YPd5Al2 (I4/mmm): theory against experiment

Lattice constant c
- expt.: 14.822 Å (tetragonal ZrNi2Al5-type, powder, X-ray diffraction)
- calculated, DFT (PBEsol): 14.77 Å
- calculated, r2SCAN meta-GGA: 14.88 Å

Lattice constant a
- expt.: 4.121 Å (tetragonal ZrNi2Al5-type, powder, X-ray diffraction)
- calculated, r2SCAN meta-GGA: 4.113 Å
- calculated, DFT (PBEsol): 4.085 Å